PBEsol gives SrTaNO2 [I4cm, No. 108] a θD from the mean sound velocity of 505.6 K.
PBEsol gives intermetallic CoAl7 [P2/m, No. 10] a θD from the mean sound velocity of 464.1 K.
PBEsol gives the tantalum vanadium carbide TaV2C2 [Immm, No. 71] a θD from the mean sound velocity of 574.2 K.
PBEsol gives Li3CuCl4 [R3m] a θD from the mean sound velocity of 240.6 K.
PBEsol predicts that Rb2KI3 [P-3m1] has a θD from the mean sound velocity of 115.8 K.
PBEsol predicts that MgSO4 [Cmcm] (at 7.5 GPa) has a θD from the mean sound velocity of 672.4 K.
HISS predicts that intermetallic W3Ni2 [C2/m, No. 12] has a θD from the mean sound velocity of 382.6 K.
PBEsol predicts that the rubidium palladium hydride Rb2PdH2 [I4/mmm, No. 139] has a θD from the mean sound velocity of 168.0 K.
PBEsol gives the gold nickel antimonide AuNiSb2 [P-3m1, No. 164] a θD from the mean sound velocity of 213.4 K.
PBEsol gives the indium bismuth sulfide InBiS2 [R3m, No. 160] a θD from the mean sound velocity of 176.0 K.
PBEsol predicts that intermetallic Mg2CdPt3Zn2 [Immm, No. 71] has a θD from the mean sound velocity of 295.6 K.
PET-OMAD-S (machine-learned potential) gives silver indium telluride [R3m, No. 160] a θD from the mean sound velocity of 137.5 K. As measured, AgInTe2 (I-42d) has a Debye temperature of 156 K (calorimetric, low-temperature heat capacity).
PBEsol predicts that the hafnium tungsten nitride Hf3WN4 [Cmmm, No. 65] has a θD from the mean sound velocity of 504.3 K.
EAM (force field) predicts that intermetallic FeMoAl [P-3m1, No. 164] (remark: not the ground state; doubtful: it relaxed to a cell whose proportions differ from the given one's by over 8%) has a θD from the mean sound velocity of 352.8 K.
PBEsol gives SrCdOTe [P63mc, No. 186] a θD from the mean sound velocity of 217.5 K.
PBEsol gives Cd5ZnS5Se [P3m1] a θD from the mean sound velocity of 224.3 K.